Calculated properties

## (1 1 0) α-Ta3Ge surface
DFT-r2SCAN results
surface energy: 2.20 J/m2

## defect chalcopyrite zinc indium telluride
DFT-r2SCAN results
density: 5.56 g/cm³
energy above competing phases: -16 meV/atom
cohesive energy: 2.70 eV/atom
experimental value: density 5.83 g/cm³ (defect chalcopyrite)

## TiTa4Nb4 (I4/mmm), (110) surface
the study of adsorption in HSE06+D4 (starting from r²SCAN's structures) results
adsorption energy of H by HSE06+D4: -1.18 eV

## SrGe4O9 (#150), N interstitial
DFT-r2SCAN results
change of the cell's net moment with one N atom added: 1 μB

## RaPt5 (#191)
DFT-r2SCAN results
energy of formation: -0.48 eV/atom

## Ti2Nb2C3N (#166)
DFT-r2SCAN results
net moment: 0.00 μB/atom

## L12 lanthanum tristannide (#221)
r²SCAN+rVV10 results
energy of formation: -0.61 eV/atom
experimental value: formation enthalpy -242.8 kJ/mol, or -0.6291 eV/atom (powder, direct calorimetry)

## gadolinium aluminum garnet (Gd3Al5O12)
DFT-HSE06 results
calculated band gap: 5.99 eV
experimental value: optical gap 5.87 eV (garnet, UV/vis absorption)

## Y15CoSe16S16 (#1)
DFT-r2SCAN results
energy of formation: -1.82 eV/atom

## Sr2LaPt (#129)
DFT-r2SCAN results
bulk modulus: 25 GPa

## Rb2GeTeO6 (#146)
r²SCAN+rVV10 results
density: 5.10 g/cm³
energy above competing phases: 23 meV/atom
cohesive energy: 4.20 eV/atom

## TiNiAs2 (#164)
DFT-r2SCAN results
energy of formation: -0.67 eV/atom

## Zr3GeC2 (P63/mmc)
DFT-r2SCAN results
density: 6.64 g/cm³
energy above competing phases: 0 meV/atom
cohesive energy: 7.00 eV/atom
states at Fermi level: 0.26 per eV per atom

## (1 0 0) α-niobium dioxide surface (#88)
r²SCAN+rVV10 results
semilocal electron affinity: 3.78 eV
semilocal ionisation energy: 4.48 eV

## BiInO4 (#14)
DFT-r2SCAN results
calculated least direct gap: 0.19 eV

## Zn2SnGeN4 (Pmn21)
r²SCAN, with faces that PET-OMat relaxed and DFT didn't results
formation energy of a 5 nm particle, from slabs that a learned potential alone relaxed: -0.064 eV per atom